DFT results

GGA-PBE gives RuCoAl2 (P4/mmm, tetragonal) a length of lattice vector a of 2.940 Å, a lattice constant c of 5.853 Å, a mass per unit volume of 7.021 g/cc and an average nearest-neighbor distance ⟨d_NN⟩ of 2.530 Å. When Na3SbS4 (I-43m) is measured, a = 7.191 Å (powder XRD). GGA-PBEsol predicts that Na3SbS4 (I-43m) has a length of lattice vector a of 7.101 Å, a mass per unit volume of 2.958 g/cc, an average nearest-neighbor distance ⟨d_NN⟩ of 2.566 Å, a shortest Na nearest-neighbour distance of 2.915 Å and a first-shell Na bond distance (max.) of 2.915 Å. GGA-PBEsol predicts that B2 WMo (Pm-3m) has a length of lattice vector a of 3.144 Å, a mass per unit volume of 14.95 g/cc, an average nearest-neighbor distance ⟨d_NN⟩ of 2.723 Å, a shortest Mo nearest-neighbour distance of 2.723 Å and a first-shell Mo bond distance (max.) of 2.723 Å. GGA-PBE predicts that PrMn3FeB (P6/mmm, hexagonal) has a length of lattice vector a of 5.231 Å and a lattice constant c of 6.995 Å.